First-principles data

We ran LDA (VWN) on CuAu-ordered InGaP2 (P-4m2) and found that its computed smallest direct gap is 0.793 eV. Measurements on InGaP2 (alloy, F-43m) find a band gap of 1.9 eV (295 K).
We ran DFT-PBEsol on bcc tungsten (-3% (001) biaxial strain, out-of-plane dimension fixed) and found that its ⟨dNN⟩ is 2.676 Å, its shortest center-to-vertex distance in the W coordination polyhedron is 2.676 Å and its distance from W to its farthest first-shell neighbor is 2.676 Å.
When B1 cadmium oxide (at p = 2 GPa) is calculated with BLYP, the average volume per atom is 14.0 Å³/atom. When CdO (Fm-3m) at ambient pressure is measured, the volume is 12.94 Å³/atom (diffraction).
When copper zinc oxide (Cu2ZnO3) (P-3m1) is calculated with SevenNet-l3i5 (machine-learned potential) (remark: without LO-TO splitting), the highest-frequency Γ mode without LO–TO splitting is 442 1/cm.